Calculations on cubic triiron silicide in Fm-3m with GGA-PBE yield an a-axis length of 5.602 Å. In experiments on Fe3Si (Fm-3m), a = 5.653 Å (D0_3).

Calculations on Cs2CO3 in P21/c with PBE+D3 yield an a-axis length of 6.194 Å, a unit cell dimension b of 10.451 Å, a unit-cell edge length c of 8.031 Å and a ∠(a, c) of 96.39 °.

Calculations on MoPt2-type VPt2 with r2SCAN+rVV10 yield an a-axis length of 2.719 Å, a unit cell dimension b of 3.810 Å and a unit-cell edge length c of 8.329 Å. When it is measured, a = 2.724 Å (X-ray powder diffraction, on the paper's own axes).

With r2SCAN0, we obtain for PrLuSe3 in Cmcm an a-axis length of 4.037 Å, a unit cell dimension b of 13.119 Å and a unit-cell edge length c of 9.943 Å. When it is measured, a = 4.005, b = 12.996, c = 9.865 Å (single crystal, 193 K, single-crystal X-ray diffraction, on the paper's own axes).